Simulation summary

## B2 LiMg
PBEsol results
remark: doubtful: the cell and its end members may not have kept one structure
energy of mixing from Li and Mg in the Im-3m structure: -73.24 meV/atom

## monoclinic Sn₄Si₃Ge₅ [Cm, #8]
r2SCAN results
formation energy: 0.09 eV/atom

## monoclinic W₃MoS₄Se₄ [Pm, #6]
MACE-MPA-0+D3(BJ) (machine-learned potential) results
volume: 19.1 Å³/atom

## monoclinic Ti₃SeS₂ [Cm, #8], hafnium dopant on a titanium site (next to 3 S and 3 Se), site fraction 1/18
GFN1-xTB (tight binding) results
density of states within about 0.4 eV of the Fermi level: 2.389 states/eV per atom

## InGaTe2 [R-3m], (11-20) surface, 8.6 Å film
PBEsol results
electron affinity: 4.91 eV

## KF [Fm-3m], (001) surface, 5.3 Å film
PBE+D4 results
electron affinity: 0.76 eV

## orthorhombic SnGeSi₁₄ [Amm2, #38]
PBEsol results
formation energy: 0.04 eV/atom

## trigonal ScGaN₂(11-20) slab [P3m1, #156], 6.7 Å slab
HSE06 results
calculated smallest direct gap: 3.054 eV

## orthorhombic ZrTiSi₂ [Pmn2₁, #31]
PBEsol results
density of states within about 0.4 eV of the Fermi level: 0.364 states/eV per atom

## Ga2PAs [R3m], neutral As interstitial, 32-atom cell, from the pure elements
WC results
remark: doubtful: it includes the strain energy of another functional's geometry
formation energy: 3.98 eV

## hexagonal RbAg₄In₆ [P-6m2, #187], mercury dopant on a silver site (9-fold site), dopant: Hg, 12.5%
r2SCAN results
density of states within about 0.4 eV of the Fermi level: 0.321 states/eV per atom

## rhombohedral InVO₃ [R3c, #161]
LDA results
density of states within about 0.4 eV of the Fermi level: 0.518 states/eV per atom
spin polarisation near the Fermi level: 94.31 %
largest spin moment on one atom: 1.744 μB

## rhombohedral CSi₇ [R3, #146], arsenic dopant on a silicon site (site 2 of 3), site fraction 1/28
RPBE results
density of states within about 0.4 eV of the Fermi level: 0.208 states/eV per atom

## Ge3SnSi2N8 [Pm]
PBE results
hole mass (harmonic mean over directions): 1.576 m_e
energy of mixing from Ge3Si3N8 and Ge3Sn3N8 in the Pm structure: 30.18 meV/atom

## tetragonal In₂AlAs₃ [I-4m2, #119], neutral arsenic vacancy (next to 2 Al and 2 In), cell size N_atoms = 30
PBE results
mean outward shift of the defect site's first shell of neighbours: -0.058 Å
largest shift of a host atom: 0.583 Å

## cinnabar-type HgSe(10-10) slab, 6.2 Å slab
r2SCAN results
electron affinity: 4.44 eV

## orthorhombic CoRh₂CuAl₈ [Cmmm, #65]
PET-OMat-S (machine-learned potential) results
volume: 16.3 Å³/atom

## Bi4Sb2Te9 [C2/m], sheet, 2 layers
r2SCAN+rVV10 results
calculated band gap: 0.75 eV

## cubic TaSi₃C₄ [P-43m, #215]
MACE-MPA-0 (machine-learned potential) results
formation energy: 0.03 eV/atom

## rhombohedral ScAlN₂ [R-3m, #166]
PBEsol results
volume: 9.7 Å³/atom

## monoclinic Y₃In₃AlGaN₈ [Cm, #8]
SevenNet-0+D3(BJ) (machine-learned potential) results
formation energy: -0.80 eV/atom

## orthorhombic SnS(010) slab [Pnma, #62], 6.0 Å slab
LDA results
remark: doubtful: it includes the strain energy of another functional's geometry
surface energy: 0.57 J/m2

## orthorhombic CuSe₂(100) slab [Pnnm, #58], 12.5 Å slab
PBE results
calculated band gap: 0.00 eV
lab value: bulk CuSe2 (Pa-3): band gap = 0 eV (a metal, no gap)

## cubic ZnNi₃O₄ [Pm-3m, #221]
rigid-ion Morse (force field) results
remark: not the ground state
volume: 9.2 Å³/atom